First-principles data

r2SCAN+rVV10 run on monoclinic C6H12N2O6P2Zn2 in No. 14 finished: mean atomic volume = 9 A^3/atom [experiment: volume = 9.27 Å³/atom (150 K, diffraction)]